{"compound": "rhombohedral LiAg3O2", "space_group": "R-3m", "method": "PBE", "computed band gap Eg [eV]": 0.89}
{"compound": "monoclinic Zn2TiSnO6", "space_group": "C2/m", "method": "PBE", "computed Eg (direct) [eV]": 2.201}
{"compound": "Ge9Si7", "space_group": "Pm", "system": "-2.4% biaxial strain in the (100) plane", "method": "LDA", "computed band gap Eg [eV]": 0.00}
{"compound": "monoclinic NaFeSn2O6", "space_group": "C2/c", "system": "-1.6% biaxial strain parallel to (001)", "method": "MACE-MPA-0 (machine-learned potential)", "remark": "not the ground state", "V/N [Å3/atom]": 14.2}
{"compound": "tetragonal CoZn3", "space_group": "P4_2/mnm", "method": "PBE", "total magnetic moment per atom [Bohr magnetons per atom]": 0.02}
{"compound": "Y6ScInN8", "space_group": "C2/m", "method": "LDA", "shortest N–neighbor distance in the first coordination shell [Å]": 2.295, "longest N–neighbour distance in the first coordination sphere [Å]": 2.413}
{"compound": "orthorhombic W2S3Se", "space_group": "Pmn2_1", "method": "GFN1-xTB (tight binding)", "remark": "doubtful: it relaxed to a cell whose proportions differ from the given one's by over 8%", "V/N [Å3/atom]": 17.4}
{"compound": "CsCl-type nickel monoaluminide", "method": "MACE-MPA-0 (machine-learned potential)", "speed of sound (longitudinal, polycrystalline) [km s⁻¹]": 6.678, "vt (polycrystal) [km s⁻¹]": 3.437, "θD from the mean sound velocity [K]": 500.5}
{"compound": "SiSn", "space_group": "P63mc", "system": "+1% biaxial strain in the (0001) plane, other dimensions held", "method": "TPSS", "lowest zone-center optical phonon frequency (negative if imaginary) [cm-1]": 44.47}
{"compound": "SbPO5", "space_group": "C2/c", "system": "+2.4% shear strain between [010] and [100]", "method": "LDA", "remark": "doubtful", "hole eff. mass (directional harmonic avg.) [m0]": 2.710}
{"compound": "rhombohedral VAl3O6", "space_group": "R3", "method": "PBE", "V/N [Å3/atom]": 9.2}
{"compound": "tetragonal Al2AsN", "space_group": "P4/mmm", "system": "uniaxial strain ε = -4.5% along [100]", "method": "LDA", "c lattice constant [Å]": 4.744, "D_calc [g/cm³]": 4.560, "mean nearest-neighbor separation [Å]": 2.344, "shortest N–neighbor distance in the first coordination shell [Å]": 2.344, "longest N–neighbour distance in the first coordination sphere [Å]": 2.372, "average lateral strain [%]": 1.100}
{"compound": "trigonal InGa3Te4", "space_group": "P3m1", "method": "optB88-vdW", "hole eff. mass (directional harmonic avg.) [m0]": 0.130}
{"compound": "monoclinic Ag4SeTe", "space_group": "Pc", "system": "1 GPa", "method": "r2SCAN", "V/N [Å3/atom]": 21.4}
{"compound": "tetragonal Mn5Ir4Pd11B", "space_group": "P4/mmm", "method": "PBE", "unit-cell edge length a [Å]": 3.985, "c lattice constant [Å]": 19.31}
{"compound": "L10 iron palladium", "space_group": "P4/mmm", "system": "↑↓↑↓ spin stacking of (110) planes", "method": "r²SCAN+rVV10", "remark": "doubtful", "DOS within ~0.4 eV of EF [states/eV per atom]": 1.216}
{"compound": "rhombohedral AsSbSeTe2", "space_group": "R3m", "method": "PET-MAD-S 1.6+D3(BJ) (machine-learned potential)", "heat of formation [eV atom⁻¹]": -0.13}
{"compound": "monoclinic NaLiNi2O4", "space_group": "C2/m", "method": "PET-OMat-S (machine-learned potential)", "lowest zone-center optical phonon frequency (negative if imaginary) [cm-1]": 122.2}
{"compound": "Nb2SnMoS8", "system": "two-dimensional crystal, uniaxial strain εxx = +1.6%, x ∥ shortest lattice vector", "method": "PBEsol", "DOS within ~0.2 eV of EF [states/eV per atom]": 0.429, "strain energy [meV atom⁻¹]": 1.822, "σ2D (uniaxial, tensile positive) [N/m]": 0.992}
{"compound": "arsenopyrite (iron sulfarsenide)", "system": "-3% biaxial strain parallel to (100)", "method": "HSEsol", "remark": "doubtful", "computed band gap Eg [eV]": 1.37, "experiment": "unstrained FeAsS (P21/c): band gap = 0.78 eV"}
{"compound": "cubic ZnCd3O4", "space_group": "Pm-3m", "method": "r2SCAN", "electronic DOS g(EF) [states/eV per atom]": 0.014}
{"compound": "orthorhombic CoNiCu", "space_group": "Imm2", "method": "PBE", "DOS within ~0.2 eV of EF [states/eV per atom]": 1.139, "Fermi-surface average of vF [10⁵ m/s]": 2.388, "electron spin polarization in an energy window around EF [%]": -73.30, "max. atomic spin moment ms [μB]": 1.661}
{"compound": "trigonal HfO2 (hafnia)", "space_group": "P3_121", "method": "B3LYP", "computed band gap Eg [eV]": 6.23, "experiment": "HfO2 (amorphous): band gap = 5.7 eV (electron energy loss spectroscopy)"}
{"compound": "L10 CoPt", "space_group": "P4/mmm", "system": "at 3 GPa", "method": "PBEsol", "unit-cell edge length a [Å]": 2.648, "c lattice constant [Å]": 3.640, "D_calc [g/cm³]": 16.52, "mean nearest-neighbor separation [Å]": 2.611, "shortest Pt–neighbor distance in the first coordination shell [Å]": 2.611, "longest Pt–neighbour distance in the first coordination sphere [Å]": 2.648, "experiment": "CoPt (P4/mmm) at ambient pressure: a = 2.691, c = 3.684 Å (diffraction); CoPt (phase not stated) at ambient pressure: density = 15.74 g/cm³ (annealed, partially ordered)"}
{"compound": "orthorhombic GaInAsBi", "space_group": "Pmm2", "method": "PBEsol", "heat of formation [eV atom⁻¹]": -0.04}
{"compound": "rhombohedral MgCdS2", "space_group": "R-3m", "system": "uniaxial strain ε = -2.4% along [11-20]", "method": "PBE", "V/N [Å3/atom]": 19.1}
{"compound": "monoclinic In3Al2As5", "space_group": "Cm", "system": "+1.5% biaxial strain parallel to (001)", "method": "r2SCAN", "strain energy [meV atom⁻¹]": 3.907, "⟨σ∥⟩ (tension positive) [GPa]": 1.604}
{"compound": "LiAu2", "space_group": "P-3m1", "method": "optB88-vdW", "elastic constant C13 [GPa]": 49.57, "elastic constant C33 [GPa]": 132.1, "elastic constant C44 [GPa]": 16.12, "Poisson's ratio (Voigt–Reuss–Hill average)": 0.389, "speed of sound (longitudinal, polycrystalline) [km s⁻¹]": 3.046, "vt (polycrystal) [km s⁻¹]": 1.296}
{"compound": "B1 lithium bromide", "method": "PET-OMAD-S+D3(BJ) (machine-learned potential)", "speed of sound (longitudinal, polycrystalline) [km s⁻¹]": 3.957, "vt (polycrystal) [km s⁻¹]": 2.407, "θD from the mean sound velocity [K]": 298.4, "experiment": "longitudinal speed of sound = 3.624 km/s (rock salt, 295 K, Hill average of single-crystal elastic constants, ultrasonic pulse), transverse speed of sound = 2.059 km/s (rock salt, 300 K, Hill average of single-crystal elastic constants, ultrasonic pulse), Debye temperature = 245 K"}
{"compound": "trigonal Sn2PbSeTe2", "space_group": "P3m1", "method": "PBE", "V/N [Å3/atom]": 31.8}
{"compound": "IrCoNiSi6", "space_group": "Imm2", "method": "LDA", "heat of formation [eV atom⁻¹]": -0.56}
{"compound": "CO2", "space_group": "P6222", "system": "at 9 GPa", "method": "optB88-vdW", "V/N [Å3/atom]": 8.0, "experiment": "CO2 (Pa-3) at ambient pressure: volume = 14.82 Å³/atom (150 K, diffraction)"}